DFT results

## CsBaN$_{3}$O$_{6}$ (R3, rhombohedral), in the CsCaN$_{3}$O$_{6}$ lattice
DFT (r2SCAN) results
lowest ω$_{opt}$(Γ) (< 0 if imaginary): 52.88 cm-1
average ε$_{∞}$: 2.806
n$_{avg}$ (long-wavelength limit, mean over directions): 1.675
extraordinary minus ordinary refractive index: 0.070

## ordered In$_{0.2}$Ga$_{0.8}$Sb (Imm2, orthorhombic)
hybrid DFT (HSE06) results
heat of formation: -0.24 eV per atom

## IrIn$_{6}$ (P4/mmm, tetragonal), 4 GPa
WC results
remark: doubtful
DOS near E$_{F}$ (about ±0.2 eV): 0.467 states/eV per atom

## AgCoSe$_{2}$ (I$\bar{4}$2d, tetragonal)
BEEF-vdW results
DOS near E$_{F}$ (about ±0.2 eV): 0.968 states/eV per atom
largest atomic spin magnetic moment: 1.807 μ_B

## MgZn5CdO7 (Cm)
hybrid DFT (HSE06) results
calculated energy band gap: 2.32 eV

## MgVPd$_{2}$ (P4/mmm, tetragonal)
DFT-PBEsol results
ρλ perpendicular to the c-axis: 9.478 10⁻¹⁶ Ω m²
ρλ along the c-axis: 12.13 10⁻¹⁶ Ω m²
polycrystalline Poisson's ratio ν (Hill average): 0.284
longitudinal sound velocity v$_{l}$ (polycrystalline): 5.484 km/s
transverse acoustic velocity v$_{T}$ in polycrystalline form: 3.014 km/s
Debye temperature from elastic wave velocities: 409.9 K

## Y$_{8}$Si$_{5}$C (I$\bar{4}$, tetragonal)
DFT-PBEsol results
lowest ω$_{opt}$(Γ) (< 0 if imaginary): -38.68 cm-1

## SC16 gallium arsenide, ε$_{biax}$ = +2.25% in the (111) plane
HISS results
mean atomic volume: 21.4 Å3/atom
measured: unstrained GaAs (F-43m): volume = 22.59 Å³/atom (diffraction)

## A-lanthanum oxide
DD-RSH-CAM results
calculated energy band gap: 6.48 eV
measured: band gap = 5.4 eV

## Sr$_{3}$Bi$_{2}$S$_{4}$Te$_{2}$ (R$\bar{3}$m, rhombohedral)
HSE06+D3(BJ) results
mean atomic volume: 27.8 Å3/atom

## HfTi3Zn2 (P4mm)
DFT (r2SCAN) results
mean atomic volume: 16.9 Å3/atom

## Ca$_{3}$Pd$_{6}$Sn$_{2}$Pb (C2/m, monoclinic)
DFT (LDA) results
remark: doubtful: it includes the strain energy of another functional's geometry
ΔH$_{mix}$ relative to CaPd$_{2}$Sn (R$\bar{3}$m) and CaPd$_{2}$Pb (R$\bar{3}$m): 10.78 meV atom⁻¹

## Co2AlRu3Cu2 (I4mm)
DFT (r2SCAN) results
mean atomic volume: 12.5 Å3/atom

## Li$_{2}$UO$_{4}$ (lithium uranate) (I4/mmm, tetragonal)
r2SCAN+D3(BJ) results
lowest ω$_{opt}$(Γ) (< 0 if imaginary): -234.0 cm-1
average ε$_{∞}$: 3.838
n$_{avg}$ (long-wavelength limit, mean over directions): 1.959
extraordinary minus ordinary refractive index: -0.252

## Bi$_{3}$S$_{3}$O$_{2}$ (I4/mmm, tetragonal), ε_[100] = -3%, uniaxial
r2SCAN+D3(BJ)-ATM results
calculated minimum direct energy gap: 0.352 eV

## AgCuZnSiTe$_{4}$ (I$\bar{4}$, tetragonal)
DFT-PBEsol results
mean atomic volume: 27.5 Å3/atom